formula; symmetry; system; theory; result; lab value
hexagonal KIF2; P63/mmc; +1.5% biaxial strain parallel to (10-10); GLLB-SC; calculated smallest direct gap 3.567 eV; -
trigonal Sn2SSeTe2; P3m1; -2% biaxial strain parallel to (0001); r2SCAN+D3(BJ); "length of lattice vector a 3.861 Å; unit-cell edge length c 12.80 Å; D_calc 6.065 g cm⁻³; mean nearest-neighbour distance 2.754 Å; minimum first-shell coordination distance d_min of S 2.645 Å; first-shell S bond distance (max.) 2.645 Å"; -
trigonal InAlP2; P3m1; -1.5% uniaxial strain parallel to [0001]; GFN1-xTB (tight binding); mean atomic volume 24 Å³/atom; -
cubic CaTe; F-43m; -; AFQMC; compression modulus 29 GPa; CaTe (Fm-3m): bulk modulus 41.8 GPa (high-pressure X-ray diffraction)
cubic LiAu2Sn; Fm-3m; -; HSE06; formation energy from the elements -0.4 eV atom⁻¹; -
triclinic CuC2NH2I; P-1; -; BEEF-vdW; mean atomic volume 17 Å³/atom; -
tetragonal Ba2SbBr; P4/mmm; fixed Sr2SbBr cell; PBEsol; "N(E) within ~0.2 eV of EF 0.159 states/eV per atom; Fermi-surface average of vF 3.900 10⁵ m/s"; -
hexagonal TiNb2N3; P63mc; -; HSE12+SOC; N(E) within ~0.4 eV of EF 0.416 states/eV per atom; -